DFT results

* monoclinic ordered Ga₀.₆Al₀.₄As [Cm]: GLLB-SC calculated widest gap near the Fermi level 1.113 eV, calculated gap between filled and empty levels 1.113 eV; vs experimental value: Ga0.6Al0.4As (alloy, F-43m): band gap 1.92 eV (film, 296 K, band-edge photoluminescence peak energy, composition by AES)
* monoclinic MgSr₂B₂O₆ [C2/m]: HSE06@PBE calculated widest gap near the Fermi level 6.379 eV, calculated gap between filled and empty levels 6.379 eV; vs experimental value: optical gap 7.21 eV (single crystal, UV cut-off edge in transmission)